DFT results

PBEsol+U run on MnHfO3 [R3c], -0.75% biaxial strain in the (0001) plane finished: largest atomic spin magnetic moment = 4.554 Bohr magnetons
GGA-PBE run on cadmium mercury sulfide (Cd5HgS6) [P3m1, no. 156] (remark: doubtful: it includes the strain energy of another functional's geometry) finished: formation energy = -0.55 eV per atom
PET-OMat-S (machine-learned potential) run on Ni2MnHg intermetallic [Fm-3m, no. 225], cell parameters taken from Ni2MnIn finished: frequency of the lowest Γ-point optical mode (negative values denote imaginary frequencies) = 155.9 1/cm
r2SCAN+D3(BJ) run on GaB5N5P [Cm, no. 8] (remark: doubtful: the gap is so narrow that the bands may be crossed or inverted) finished: calculated Eg^dir = 0.144 eV
GGA-PBE run on NaO [P-62m], -2.4% biaxial strain in the (11-20) plane finished: frequency of the lowest Γ-point optical mode (negative values denote imaginary frequencies) = 151.4 1/cm, average high-frequency dielectric constant = 2.479, long-wavelength index of refraction (isotropic average) = 1.575
SevenNet-0 (machine-learned potential) run on hafnium titanium vanadium sulfide (HfTi2VS8) [Pmmm, no. 47], (100) in-plane biaxial strain of -1% finished: strain energy Es = 1.482 meV/atom, average in-plane stress (σxx + σyy)/2 (tensile > 0) = -1.188 GPa
LDA run on B6N5P [Cm, no. 8], (010) in-plane biaxial strain of +1% finished: calculated Eg = 1.14 eV
r²SCAN run on WP2 [C2/m], +1.2% uniaxial strain along [001] finished: density of states within about 0.2 eV of the Fermi energy = 0.252 states/eV per atom, strain energy Es = 1.992 meV/atom, uniaxial tensile stress (negative in compression) = 3.795 GPa
PET-MAD-S 1.6 (machine-learned potential) run on tantalum vanadium oxide (TaVO5) [I4mm, no. 107] finished: volume = 16.9 Å3/atom; vs experiment: TaVO5 (Pnma): volume 16.19 Å³/atom (diffraction)
LDA run on AlBN2 [Amm2], at 1 GPa (remark: doubtful) finished: hole effective mass (harmonic mean over directions) = 1.657 m_0
SevenNet-l3i5 (machine-learned potential) run on HfWCN [P3m1, no. 156] finished: C44 = 115.6 GPa, Poisson's ratio (Hill) = 0.349, longitudinal acoustic velocity (polycrystalline average) = 5.590 km/s, polycrystalline transverse sound velocity = 2.690 km/s, Debye temperature from elastic constants = 403.4 K
HSE03 run on scandium aluminum nitride (ScAlN2) [P3m1, no. 156] finished: calculated Eg = 4.15 eV
GGA-PBE run on barium strontium zirconium oxide (Ba4SrZr5O15) [Cmmm, no. 65] (remark: without LO-TO splitting) finished: highest optical phonon frequency at Γ = 755 1/cm
LDA run on MgSc intermetallic [Pm-3m, no. 221] finished: density of states within about 0.2 eV of the Fermi energy = 1.261 states/eV per atom, mean Fermi velocity ⟨vF⟩ = 3.023 10⁵ m/s
r²SCAN run on lead hafnium niobium oxide (Pb2HfNbO6) [P4/mmm, no. 123] finished: formation energy = -2.43 eV per atom
PET-MAD-S 1.6 (machine-learned potential) run on MgSnN2 [R3m], on the lattice of MgGeN2 finished: frequency of the lowest Γ-point optical mode (negative values denote imaginary frequencies) = 97.10 1/cm